Simulation summary

At the MACE-MPA-0 (machine-learned potential) level, Cu₆PdRhN₂ [P4/mmm, No. 123] (superlattice with 1/1 periodicity) shows a volume per atom of 11.6 Å³/atom.
According to PBE, ordered Hf₀.₅Zr₀.₅Sn₀.₅Si₀.₅O₄ [Pmm2, No. 25] (superlattice with 2/2 periodicity) has a volume per atom of 12.3 Å³/atom.
According to PET-MAD-S 1.6 (machine-learned potential), ordered In₀.₂₅Ga₀.₂₅Al₀.₅As₀.₂₅P₀.₅Sb₀.₂₅ [Pm, No. 6] (superlattice with 2/2 periodicity) has a volume per atom of 24.4 Å³/atom.
At the PBEsol level, CdZnAsI [R3m] shows a volume per atom of 30.3 Å³/atom.
According to EAM (force field), face-centered cubic elemental lead has a volume per atom of 30.3 Å³/atom. Measurements on Pb (Fm-3m) find a volume of 30.33 Å³/atom (diffraction).
According to MACE-MPA-0 (machine-learned potential), NbW [P4/mmm, No. 123] (superlattice with 3/3 periodicity) has a volume per atom of 17.1 Å³/atom.
At the PBEsol level, ordered Sn₀.₅Ge₀.₅S₀.₅Te₀.₅ [P4mm, No. 99] shows a volume per atom of 26.0 Å³/atom.
At the r2SCAN level, ThGeTe [I4/mmm, No. 139] shows a volume per atom of 27.5 Å³/atom.
At the PBEsol level, cubic caesium lead fluoride shows a volume per atom of 22.8 Å³/atom. In the lab, CsPbF3 (Pm-3m) shows a volume of 22.12 Å³/atom (diffraction).
At the r2SCAN level, ordered GaP₀.₂₅As₀.₅Sb₀.₂₅ [Amm2, No. 38] shows a volume per atom of 23.7 Å³/atom.
At the rVV10 level, ordered GeS₀.₅Te₀.₂₅Se₀.₂₅ [Pm, No. 6] (superlattice with 1/1 periodicity) shows a volume per atom of 25.1 Å³/atom.
At the WC level, ScInGaAlO₆ [R3, No. 146] (superlattice with 2/2 periodicity) shows a volume per atom of 10.5 Å³/atom.